Simulation summary

Within GGA-PBEsol, stannite-type Cu2ZnSnS4 is found to have a volume of 19 A^3/atom. As measured, Cu2ZnSnS4 (I-4) has a volume of 20.02 Å³/atom (293 K, diffraction). Within PET-OMat-S (machine-learned potential), TaReAl10 (space group P312) is found to have a volume of 16 A^3/atom.